Calculated properties

Within DFT (PBEsol), hexagonal NpF3 [#176] is found to have a V/N of 15.5 Å³ per atom.
Within SevenNet-0 (machine-learned potential), rhombohedral Al4CuRu2 [#166] is found to have a V/N of 14.0 Å³ per atom.
Within RPA@r2SCAN, InBiSe2 [C2/c] is found to have a formation energy per atom of -0.39 eV atom⁻¹.
Within DFT (PBEsol), tetragonal Ag4Ni2PtCo [#107] (remark: without LO-TO splitting) is found to have a highest Γ-point phonon frequency of 227 cm-1.
Within DFT (PBEsol), monoclinic Ir7CoRu4 [#5] is found to have an average DOS within approximately ±0.4 eV of the Fermi level of 0.972 states/eV per atom.
Within r2SCAN meta-GGA, monoclinic PdCu3Ca2Ge2P2 [#5] (+2.4% biaxial strain parallel to (001), zero out-of-plane strain) is found to have an average nearest-neighbor distance of 2.566 angstrom, a shortest bond length from Cu to its first coordination sphere of 2.412 angstrom and a longest center-to-vertex distance in the Cu coordination polyhedron of 2.500 angstrom.
tetragonal Sn4Ni8CaSr [#97] (+0.8% equibiaxial strain in (110)) was studied in PBEsol+DMFT, where its calculated bandgap energy equals 0.00 eV.
Within r2SCAN meta-GGA, Cs2NaCrF6 [Fm-3m] is found to have a bulk modulus of 43 GPa.
AlB2-type MoB2 (+3% equibiaxial strain in (11-20)) was studied in DFT (PBEsol), where its calculated bandgap energy equals 0.00 eV. When unstrained MoB2 (hexagonal, P6/mmm) is measured, the band gap is 0 eV (metallic, no gap).
tetragonal Ag2Y3La [#123] was studied in r2SCAN+SOC, where its average DOS within approximately ±0.2 eV of the Fermi level equals 1.040 states/eV per atom.
Within r2SCAN meta-GGA, orthorhombic AgCoTa [#63] (under uniaxial strain of +0.8% in the [010] direction) is found to have a V/N of 15.4 Å³ per atom.
Within DFT (PBEsol), monoclinic Mo4ZrHfO16 [#5] (pressure: 10 GPa) is found to have a directionally averaged hole effective mass (harmonic mean) of 1.769 m0.
Within M06-2X, wadsleyite (Mg2SiO4) [#74] (+3.6% equibiaxial strain in (001)) is found to have a calculated bandgap energy of 9.51 eV. Experimentally, unstrained Mg2SiO4 (forsterite, Pnma) has a band gap of 8.8 eV (298 K, approximate value).
hexagonal ZrGe2 [#191] was studied in OFR2, where its calculated bandgap energy equals 0.00 eV. When ZrGe2 (oC12 (ZrSi2), Cmcm) is measured, the band gap is 0 eV (a metal, no gap).
trigonal Ti2TaS2Se4 [#156] was studied in HSE06+D3(BJ) (remark: doubtful: it includes the strain energy of another functional's geometry), where its formation energy per atom equals -1.15 eV atom⁻¹.
orthorhombic PtZn2O4 [#74] (Imma-type order, 46% pairs of dissimilar atoms) was studied in sX-LDA (remark: doubtful: it includes the strain energy of another functional's geometry), where its ΔE vs. Cmmm order equals 247.3 meV/atom.
Within r2SCAN meta-GGA, Sr2CoGe [R3m] (+2% uniaxial strain along [0001], other dimensions held) is found to have an average nearest-neighbor distance of 2.792 angstrom, a shortest bond length from Sr to its first coordination sphere of 3.189 angstrom and a longest center-to-vertex distance in the Sr coordination polyhedron of 3.191 angstrom.
tetragonal Pd3Fe [#139] was studied in r2SCAN meta-GGA, where its elastic stiffness coefficient c12 equals 169.0 GPa, its elastic stiffness coefficient c13 equals 158.4 GPa, its elastic stiffness coefficient c33 equals 243.8 GPa, its elastic stiffness coefficient c44 equals 91.72 GPa, its largest single-site spin moment (m_max) equals 3.539 μB and its M_orb for the most magnetic atomic species equals 0.060 μB. Experimentally, Pd3Fe (Cu3Au type, Pm-3m) has an ordered moment of 2.73 μB (for Fe, 300 K, neutron diffraction and magnetization).
Within HSE06 hybrid DFT, orthorhombic NiInLi2F8 [#65] (pressure: 6 GPa) is found to have a longest center-to-vertex distance in the Ni coordination polyhedron of 1.910 angstrom and a dilatation ΔV/V of -7.496 %.
trigonal Zn4Mg3CdSe8 [#156] was studied in DFT (PBEsol), where its V/N equals 24.4 Å³ per atom.
Within DFT (PBEsol), orthorhombic TlZr5 [#65] is found to have an average DOS within approximately ±0.2 eV of the Fermi level of 1.147 states/eV per atom.
Within r2SCAN meta-GGA, orthorhombic Ni2PdFe2Mn [#47] (pressure: 1.5 GPa) is found to have a magnetization M of 0.00 μB/atom.
monoclinic InAlGa2Mn2 [#8] was studied in DFT (PBEsol), where its average DOS within approximately ±0.4 eV of the Fermi level equals 0.577 states/eV per atom, its spin polarization around the Fermi energy equals -6.99 %, its largest single-site spin moment (m_max) equals 1.682 μB and its ΔE vs. Amm2 order equals 1.871 meV/atom.
trigonal Mn6O [#162] was studied in TM, where its formation energy per atom equals -0.12 eV atom⁻¹.
cubic NiSi2 [#225] was studied in PET-OMat-S (machine-learned potential), where its Hill-averaged shear modulus GH equals 39.22 GPa, its E_VRH equals 107.7 GPa, its elastic stiffness coefficient c11 equals 178.3 GPa, its elastic stiffness coefficient c12 equals 122.8 GPa, its elastic stiffness coefficient c44 equals 49.44 GPa and its ν (Hill average) equals 0.373.
orthorhombic PdK2F3Cl [#38] was studied in r2SCAN meta-GGA, where its optical absorption threshold at 10 per micron equals 4.540 eV, its 589 nm reflectivity equals 7.388 %, its real refractive index (589 nm) equals 1.746, its imaginary part of the refractive index at 589 nm equals 0.013 and its imaginary part of the refractive index at 193 nm equals 1.372.
Within HSE06 hybrid DFT, Ag2GeS3 [Cmc21] (-3.6% uniaxial strain along [010], other dimensions held) (remark: doubtful: two programs disagree under PBEsol) is found to have a calculated bandgap energy of 1.80 eV. In experiments on unstrained Ag2GeS3 (Cmc21), the band gap is 1.98 eV (optical absorption edge).
tetragonal FeRuCaP2 [#119] was studied in vdW-DF2, where its calculated bandgap energy equals 0.00 eV.
tetragonal PbCd8 [#139] was studied in r2SCAN meta-GGA (remark: doubtful), where its average DOS within approximately ±0.2 eV of the Fermi level equals 0.288 states/eV per atom.
trigonal Nb2Pt3S8 [#164] was studied in PET-MAD-S 1.6+D3(BJ) (machine-learned potential), where its formation energy per atom equals -0.67 eV atom⁻¹.
trigonal MgHg2SeTe2 [#156] was studied in PET-MAD-S 1.6 (machine-learned potential), where its elastic stiffness coefficient c44 equals 11.29 GPa, its ν (Hill average) equals 0.358, its longitudinal sound velocity vl (polycrystalline) equals 3.011 km s⁻¹, its polycrystalline shear wave velocity equals 1.417 km s⁻¹ and its θD from the mean sound velocity equals 148.8 K.
Within r2SCAN meta-GGA, trigonal CuSrTeO6 [#163] is found to have a V/N of 13.6 Å³ per atom.